formula; space group; system; theory; remark; result; experimental value
C10H4Cl2N2S; P-1; -; B1WC; -; calculated smallest direct gap 2.538 eV; -
Ag2BiGaS4; I-42m, #121; -; DFT-HSE06; -; calculated smallest direct gap 1.902 eV; -
Ta3Ni4; I4/mmm, #139; -; DFT (LDA); -; density of states within about 0.2 eV of the Fermi level 0.520 states/eV per atom; -
LaSnO; P4/nmm, #129; -; DFT-r2SCAN; -; density of states within about 0.2 eV of the Fermi level 0.227 states/eV per atom; -
Si4Se5S; C2/m, #12; -; SevenNet-0 (machine-learned potential); -; volume 20.9 Å³/atom; -
palladium(II) fluoride (PdF2); Fm-3m, #225; -; DFT-r2SCAN; -; volume 12.2 Å³/atom; PdF2 (P42/mnm): volume 13.87 Å³/atom (diffraction)
V3Se2Te4; P-6m2, #187; -; PBEsol+DMFT; -; "largest lasting moment of a d shell in the paramagnet 0.791 μB; largest instantaneous moment of a d shell 1.991 μB; mass enhancement of the quasiparticles 1.785"; -
LaAlO; P4/nmm, #129; biaxially strained by +2% in the (001) plane; DFT-HSE06; -; density of states within about 0.2 eV of the Fermi level 0.393 states/eV per atom; -
niobium iron antimonide (NbFeSb); P63mc, #186; -; PBEsol+DMFT; -; calculated band gap 0.00 eV; NbFeSb (F-43m): band gap 0.41 eV (room-temperature FTIR reflectance)
TaNbRh6; P4/mmm, #123; biaxially strained by -3% in the (001) plane; DFT-r2SCAN; -; "reflectance at 589 nm 62.65 %; refractive index at 589 nm 5.093; extinction coefficient at 589 nm 4.173; refractive index at 193 nm 0.867; extinction coefficient at 193 nm 2.519"; -
C3H3BrN2O3; P21/m; +0.5% biaxial strain in the (001) plane; r2SCAN+D3(BJ); -; volume 11.8 Å³/atom; -
Pt3Cu4Sn; C2/m, #12; -; optPBE-vdW; -; density of states within about 0.2 eV of the Fermi level 0.323 states/eV per atom; -
Ba3CaSe4; P4/mmm, #123; -; DFT-r2SCAN; -; volume 34.4 Å³/atom; -
LaHfNO2; I212121; at 2.5 GPa; DFT-PBEsol; -; enthalpy relative to the Pmma structure -125.2 meV/atom; -
Hg3Bi2S2Cl8; C2/m, #12; biaxially strained by +0.8% in the (100) plane; rev-vdW-DF2; -; "energy relative to the unstrained cell 0.316 meV/atom; mean in-plane stress, positive in tension 0.361 GPa"; -
Au3AgIn3Sb2; C2221, #20; -; PET-OMAD-S (machine-learned potential); -; volume 23.4 Å³/atom; -
Cd2Zn2Se3Te; C2, #5; biaxially strained by -1% in the (001) plane; evGW0@r2SCAN; -; calculated smallest direct gap 1.864 eV; -
Mn3Ge; Pm-3m; spins parallel; DFT-r2SCAN; doubtful; volume 13.6 Å³/atom; -
WCr2PtC; P4/mmm, #123; +1% (001) biaxial strain, out-of-plane dimension fixed; DFT-r2SCAN; -; "mean distance to the nearest neighbour 2.166 Å; shortest distance from C to its first shell of neighbours 1.991 Å; longest distance from C to its first shell of neighbours 2.038 Å"; -
Cd3Zn2S2Te3; Imm2, #44; -; DFT-r2SCAN; -; volume 28.3 Å³/atom; -
Sc2SbSe; R-3m, #166; biaxially strained by -3.6% in the (11-20) plane; DFT-HSE06; -; "density of states within about 0.2 eV of the Fermi level 0.383 states/eV per atom; mean Fermi velocity 6.105 10⁵ m/s; energy relative to the unstrained cell 30.50 meV/atom; mean in-plane stress, positive in tension -6.401 GPa"; -
CuZnTe2; P3m1, #156; -; DFT-PBEsol; -; "reflectance at 589 nm 10.75 %; refractive index at 589 nm 1.903; extinction coefficient at 589 nm 0.318; refractive index at 193 nm 1.434; extinction coefficient at 193 nm 2.197"; -
SrCa3SiGe; P1, #1; -; MACE-MPA-0+D3(BJ) (machine-learned potential); -; energy of formation -0.59 eV/atom; -
sodium aurate (NaAuO2); Cmcm, #63; uniaxial strain ε = +2% along [010]; DFT-PBEsol; -; "longest distance from Au to its first shell of neighbours 2.009 Å; mean transverse strain -0.697 %"; -